Compound & Space group & Case & Functional & Remark & Result & measured \\
\hline
CoNiCu & Cm & -2% uniaxial strain along [010] & EAM (force field) & - & cell volume per atom 11.2 Å³/atom & - \\
Nb & Im$\bar{3}$m & at a pressure of 15 GPa & GGA-PBE & - & cell volume per atom 16.7 Å³/atom & Nb (Im-3m) at ambient pressure: volume 18.56 Å³/atom (diffraction) \\
m-HfO$_{2}$ & - & - & GGA-PBE & doubtful: it includes the strain energy of another functional's geometry & formation energy -3.53 eV atom⁻¹ & formation enthalpy -1144.7 kJ/mol (monoclinic, 298 K) \\
Ag$_{3}$Cu$_{3}$In$_{2}$ & Pmm2 & - & GGA-PBE & - & cell volume per atom 16.8 Å³/atom & - \\
ZrVAl$_{6}$ & P4/mmm & - & GGA-PBEsol & - & net magnetization 0.20 μB/atom & - \\
Fe5CoSe6 & P-3m1 & -0.75% uniaxial strain along [11-20] & GGA-PBE & - & net magnetization 1.05 μB/atom & - \\
MnSi & F-43m & - & optB88-vdW & - & electronic DOS in a window of about ±0.2 eV centered on the Fermi energy 0.633 states/eV per atom; average v$_{F}$ 4.534 10⁵ m/s; spin polarisation near the Fermi level -17.32 %; largest on-site spin moment 2.516 Bohr magnetons & MnSi (B20, P213): ordered moment 0.4 μB (for Mn, approximate, low-temperature helical phase) \\
SiGe$_{5}$ & P2$_{1}$ & - & GFN1-xTB (tight binding) & - & bulk modulus B$_{0}$ 59 GPa & - \\
fcc Rh & - & - & r²SCAN & - & cell volume per atom 14.0 Å³/atom & volume 13.75 Å³/atom (diffraction) \\
SnZn3O4 & P3m1 & - & GGA-PBEsol & - & cell volume per atom 13.2 Å³/atom & - \\
WMoO$_{6}$ & Imma & -0.5% isotropic strain within the (100) plane & r²SCAN & - & cell volume per atom 14.0 Å³/atom & - \\
BaAl2HfO6 & R32 & - & PBE0@PBE & - & calculated direct band gap 5.682 eV & - \\
TiS & F$\bar{4}$3m & - & GGA-PBEsol & doubtful: it includes the strain energy of another functional's geometry & relative total energy (R$\bar{3}$m phase taken as zero) 496.3 meV per atom & - \\
VNbCSi & R3m & - & GGA-PBE & - & electronic DOS in a window of about ±0.2 eV centered on the Fermi energy 0.922 states/eV per atom; average v$_{F}$ 3.355 10⁵ m/s & - \\
Pt$_{3}$Zn$_{3}$Sn$_{2}$ & R3m & - & RPBE & - & formation energy -0.18 eV atom⁻¹ & - \\
PtWS$_{2}$Te$_{2}$ & P3m1 & - & MACE-MPA-0 (machine-learned potential) & doubtful: it includes the strain energy of another functional's geometry & formation energy -0.26 eV atom⁻¹ & - \\
hcp V & P6$_{3}$/mmc & - & GGA-PBE & - & cell volume per atom 13.8 Å³/atom & V (Im-3m): volume 13.86 Å³/atom (diffraction) \\
LaYTa$_{2}$O$_{8}$ & C2 & -1.6% isotropic strain within the (100) plane & GGA-PBEsol & - & longest Ta bond length in the first coordination shell 1.957 Å; out-of-plane strain ε$_{⊥}$ for the (100) orientation 1.262 % & - \\
wurtzite InN & P63mc & -1.2% biaxial strain in the (0001) plane & HSE03 & - & calculated VBM–CBM gap 0.39 eV & unstrained InN (P63mc): band gap 0.7 eV (photoluminescence) \\
Zn4SnS6 & Cc & - & r²SCAN & doubtful: it includes the strain energy of another functional's geometry & formation energy -0.64 eV atom⁻¹ & - \\
CaNb$_{2}$O$_{6}$ & Fm$\bar{3}$m & - & r²SCAN & - & cell volume per atom 13.9 Å³/atom & CaNb2O6 (Pbcn): volume 12.41 Å³/atom (diffraction) \\
KYHf2Se6 & Amm2 & - & GGA-PBEsol & - & a-axis lattice constant 10.27 Å; cell length b 7.210 Å; lattice parameter c 7.501 Å; density 5.735 g/cm^3; average distance from each atom to its closest neighbor 2.697 Å & - \\
TiMo$_{2}$ & Fmmm & +2% uniaxial deformation along [010] & GGA-PBE & - & longest Ti bond length in the first coordination shell 2.810 Å; average strain perpendicular to the loading direction -0.582 % & - \\
SnSe$_{2}$ & - & atomically thin sheet & HSEsol & - & calculated direct band gap 1.818 eV & - \\